DFT results

| Formula | Space group | Case | Method | Volume [A^3/atom] | measured |
|---|---|---|---|---|---|
| BaCa2P2 | P-3m1 | - | r2SCANh | 31 | - |
| GeS2 | P3_121 | (0001) biaxial strain, ε = -0.75% | HISS | 23 | unstrained GeS2 (I-42d): volume = 22.88 Å³/atom (diffraction) |
| LuB2C2 | P4/mbm | - | MACE-MPA-0 (machine-learned potential) | 10 | volume = 9.76 Å³/atom (diffraction) |
| Ag2HfSe3 | Imm2 | - | MACE-MPA-0 (machine-learned potential) | 29 | - |
| CoAuSn2 | P-3m1 | - | r2SCAN meta-GGA | 19 | - |
| Ga2S2Se | Cc | - | r2SCAN+SOC | 23 | - |
| Cu2NiSiO4 | P2/m | - | MACE-MPA-0 (machine-learned potential) | 11 | - |
| ordered Na0.5Li0.5GaSe2 | I-4 | - | r2SCAN meta-GGA | 25 | - |
| Sc3As2S | Immm | at 20 GPa | HISS | 17 | - |
| BaLaS2F | P4/nmm | - | PBEsol+D3(BJ) | 25 | - |
| Ag2ZnSiS2Se2 | C2 | - | DFT (PBEsol) | 22 | - |
| CaSF | C2/m | - | r2SCAN meta-GGA | 18 | - |
| α-Ti | P6_3/mmc | uniaxial strain ∥ [0001]: +2% | PET-MAD-S 1.6 (machine-learned potential) | 18 | unstrained Ti (P63/mmc): volume = 17.64 Å³/atom (diffraction) |
| AgInSn2 | P4/mmm | - | DFT (PBEsol) | 24 | - |
| ordered SnSe0.8Te0.2 | I4/mmm | - | HSE06 hybrid DFT | 28 | - |
| Mg6ZnO7 | I4/mmm | (110) biaxial strain, ε = +0.8% | DFT (PBEsol) | 9 | - |
| ordered K1.5Rb0.5Sn0.5Ge0.5As2 | P1 | - | DFT (PBEsol) | 32 | - |
| MoGeAs | P3_212 | - | DFT (PBEsol) | 15 | - |
| SrCa3N4H2 | P1 | - | HSE06 hybrid DFT | 16 | - |
| TaNbCuAl3 | R3m | uniaxial strain ∥ [1-100]: -2% | DFT (PBEsol) | 15 | - |
| L12 TaRh3 | Pm-3m | -2.4% uniaxial strain along [001] | PET-OMAD-S (machine-learned potential) | 14 | unstrained TaRh3 (Pm-3m): volume = 14.38 Å³/atom (diffraction) |
| CaAgO2 | P4/mmm | - | OFR2 | 13 | - |
| CsAg2RhF6 | R-3 | uniaxial strain ∥ [11-20]: +0.8% | DFT (PBEsol) | 17 | - |
| AsNS2F6 | C2/m | - | rVV10 | 16 | - |